Simulation summary

We ran DFT-r2SCAN on MgTiAu4 in #65 and found that its formation enthalpy is -0.5 eV atom⁻¹.

When Sc3ZrN4 in Cmmm is calculated with r2SCAN+D3(BJ), the density of states N(E) averaged over approximately EF ± 0.4 eV is 0.155 states/eV per atom.

We ran SevenNet-l3i5 (machine-learned potential) on Pb2ZnReO6 in I4/m and found that its mean atomic volume is 13 Å³ per atom.

When zinc at the indium position (9-fold site) in La5In3O in #69 (substituted fraction x = 1/12) is calculated with PET-OMAD-S (machine-learned potential), the substitution energy E_sub is 0.6 eV.

When Ca3Zn2As4 in C2/m is calculated with DFT-r2SCAN, the cell parameter a is 15.43 angstrom, the b-axis lattice constant is 4.169 angstrom, the cell length c is 6.751 angstrom, the theoretical density is 4.575 g cm⁻³, the ⟨dNN⟩ is 2.682 angstrom and the conventional unit-cell parameter β is 113.0 deg.

When Ag substituting for Au (12-fold site) in MgAu5Al in P4/mmm (1 in 20) is calculated with DFT-PBEsol, the density of states N(E) averaged over approximately EF ± 0.4 eV is 0.287 states/eV per atom.

When the (010) face of lithium azide (LiN3) in #12 (t_film = 8.2 Å) is calculated with TASK, the calculated min. direct gap is 5.136 eV.

When the (10-10) surface of ScZnIn in P-62m (6.6 Å film) is calculated with DFT-r2SCAN, the ⟨dNN⟩ is 2.825 angstrom, the slab thickness between the outermost nuclei is 5.026 angstrom and the minimum atomic pair distance r_min is 2.776 angstrom.

We ran N12 on a (101)-cut slab of Ta3WRu2 (~9 Å thick ({310} of the parent cubic lattice), outermost Ru replaced by Co) (remark: doubtful) and found that its vacuum work function is 4.1 eV.

We ran DFT-r2SCAN on Cd substituting for Zn (site 1 of 3) in SrZn11 in I41/amd (1 in 22) and found that its density of states N(E) averaged over approximately EF ± 0.4 eV is 0.183 states/eV per atom.

We ran DFT-HSE06 on the (100) surface of Hf3NbCN2 in I4mm (9.0 Å film) (remark: doubtful: it includes the strain energy of another functional's geometry) and found that its surface energy is 1.7 J/m^2.

We ran DFT-r2SCAN on a neutral oxygen self-interstitial in W4MoO12 in #139 (34 atoms per supercell) and found that its maximum host-atom displacement Δr_max is 0.836 angstrom.

We ran DFT-r2SCAN on Ca3RhCu in #59 (remark: doubtful) and found that its density of states N(E) averaged over approximately EF ± 0.2 eV is 0.506 states/eV per atom.

We ran HISS on a (10-11)-oriented KTaO3 surface in #148 (t_film = 13.6 Å) and found that its calculated min. direct gap is 6.582 eV. Experiment gives bulk KTaO3 (Pm-3m) a smallest direct gap of 4.15 eV (295 K, spectroscopic ellipsometry).

When ZrPtSSe3 in #8 is calculated with rVV10, the softest optical mode frequency at q = 0 (negative if unstable) is 75.30 cm^-1.

When a (10-10)-oriented Ti5Ta surface in #189 (t_film = 17.4 Å) is calculated with r2SCAN-L, the density of states N(E) averaged over approximately EF ± 0.2 eV is 1.354 states/eV per atom.

When the (100) surface of CrAsTe in Pca21 (6.3 Å film) is calculated with DFT-PBEsol, the surface energy is 0.7 J/m^2.

We ran BEEF-vdW on HfNb2MoC4 in C2/m (remark: doubtful: it includes the strain energy of another functional's geometry) and found that its formation enthalpy is -0.5 eV atom⁻¹.

When a (0001)-oriented Pd3AuBi6Sb2 surface in #148 (t_film = 4.0 Å) is calculated with DFT-HSE06 (remark: doubtful: the cells may differ in a second way, such as a distortion that only some of them made, so their differences needn't come from the stated change), the vacuum work function is 3.9 eV.

When a neutral Mn vacancy (4-fold site) in Y3Mn3S8 in R-3m (28-atom cell, from the pure elements) is calculated with DFT-HSE06 (remark: not the ground state; doubtful: it includes the strain energy of another functional's geometry), the E_form is 4.2 eV.

When a (11-20)-oriented Mg4Pt2GaSi surface in #187 (t_film = 10.8 Å) is calculated with MACE-MPA-0 (machine-learned potential), the surface energy is 1.0 J/m^2.

When a (100)-oriented CaNi2O5 surface in #59 (t_film = 8.9 Å) is calculated with DFT-HSE06, the CBM depth below vacuum is 3.7 eV.

When ordered Sr2Si0.5Ge0.5O4 in #65 is calculated with N12, the formation enthalpy is -2.6 eV atom⁻¹.

When Fe3As in #221 is calculated with DFT (LDA) (remark: doubtful; without LO-TO splitting), the maximum zone-center phonon frequency (no LO-TO splitting) is 279 cm^-1.

When Li3BrI2 in #44 is calculated with optB86b-vdW (remark: doubtful), the directional harmonic mean hole mass ⟨1/mh*⟩⁻¹ is 1.216 m_0.

When neutral silver on the palladium site in CaPd2Ag4 in #139 (28 atoms per supercell, pure elements as reference) is calculated with DFT-PBEsol, the E_form is 0.2 eV.

When a (100)-oriented RuCo2Ni2 surface in #12 (t_film = 3.6 Å) is calculated with DFT-PBEsol, the ⟨dNN⟩ is 2.376 angstrom, the slab thickness between the outermost nuclei is 2.661 angstrom and the minimum atomic pair distance r_min is 2.345 angstrom.

When neutral hydrogen at an interstitial site in TaRh2Ni in #123 (32 atoms per supercell, pure elements as reference) is calculated with vdW-DF-C09 (remark: doubtful: it includes the strain energy of another functional's geometry), the E_form is -0.3 eV.

We ran MS1 on SrAu6Ge in R-3m and found that its density of states N(E) averaged over approximately EF ± 0.2 eV is 0.330 states/eV per atom.

We ran DFT-HSE06 on Zr5Fe2Pd in #140 and found that its density of states N(E) averaged over approximately EF ± 0.4 eV is 0.606 states/eV per atom.

When iron at the chromium position (site 2 of 2) in RbCrCl3 in #15 (substituted fraction x = 1/8) is calculated with DFT-r2SCAN (remark: not the ground state), the substitution energy E_sub is 0.8 eV.

We ran DFT-PBEsol on antimony at the zirconium position in La2Zr2O7 in #227 (substituted fraction x = 1/8) and found that its cell spin magnetic moment is 1 μ_B and its largest local spin magnetic moment μ_spin is 0.193 μ_B.